{"formula": "Cu2S4SiSr", "sg": "I-42m", "case": "substitutional germanium impurity at the silicon site, site fraction 1/4", "xc": "WC", "calculated widest gap in the density of states around E_F [eV]": 1.239, "calculated E_LUMO − E_HOMO [eV]": 1.239, "expt.": "undoped Cu2S4SiSr (P3121): band gap = 3.04 eV (powder, 295 K, diffuse reflectance)"}